Compound; Symmetry; System; Theory; Result; measured
O1-NiO2; P-3m1; +1.6% uniaxial strain along [1-100]; M06-SX; calculated smallest direct gap 3.230 eV; -
NaLi2AgI4; I-42m; -; DD-RSH-CAM; calculated smallest direct gap 5.644 eV; -
rhombohedral Ca2PI; R3m, #160; -; AM05; calculated smallest direct gap 1.960 eV; -
rhombohedral ordered Na0.5Li0.5SnI3; R3, #146; -; HISS+SOC; "calculated smallest direct gap 2.524 eV; shear modulus (Hill average) 4.05 GPa; Young's modulus (Hill average) 10.45 GPa; elastic constant C11 13.53 GPa; elastic constant C12 6.95 GPa; elastic constant C13 5.25 GPa"; -
monoclinic stannous chloride; C2/m, #12; ε_biax = +2.4% in the (100) plane, all other strains zero; HSE06; calculated smallest direct gap 3.361 eV; unstrained SnCl2 (Pnma): band gap 3.9 eV (300 K, diffuse reflectance)
stannite-type InZn2CuS4; -; ε_[110] = +0.8%, uniaxial; SCAN; calculated smallest direct gap 1.119 eV; -
monoclinic ScNa2SbS4; P2/m, #10; -; HSE06; calculated smallest direct gap 2.275 eV; -
wurtzite beryllium oxide; -; [11-20]–[0001] shear strain: +3.6%; DD-RSH-CAM; calculated smallest direct gap 11.59 eV; unstrained BeO (P63mc): band gap 10.6 eV
tetragonal TiAg4S4; I-42m, #121; in the unit cell of Ag4TiSe4; PBE0+SOC; calculated smallest direct gap 3.394 eV; -
tetragonal Cd2GeTe4; I-4, #82; -; HSE06; calculated smallest direct gap 1.317 eV; -
cubic AuCaSrAs; F-43m, #216; -; HSE06; "calculated smallest direct gap 0.739 eV; hole mass (harmonic mean over directions) 0.140 m_e; shear modulus (Hill average) 26.65 GPa; Young's modulus (Hill average) 67.50 GPa; elastic constant C11 110.3 GPa; elastic constant C12 17.05 GPa"; -
tetragonal Ga4BAs5; I-4m2, #119; -; BLYP+D3(BJ); calculated smallest direct gap 0.457 eV; -
orthorhombic ordered Cd0.5Mg0.5S0.75Se0.25; Pmm2, #25; -; HSE06; calculated smallest direct gap 2.797 eV; -
wurtzite-derived Mg2SbN3; -; -; M08-SO; calculated smallest direct gap 5.040 eV; -
orthorhombic HfSnSi2O8; Cmmm, #65; -; HSE06; calculated smallest direct gap 4.751 eV; -
orthorhombic Ga2InP2Sb; Imm2, #44; under uniaxial strain of -2.25% in the [010] direction, other dimensions fixed; LDA; calculated smallest direct gap 0.283 eV; -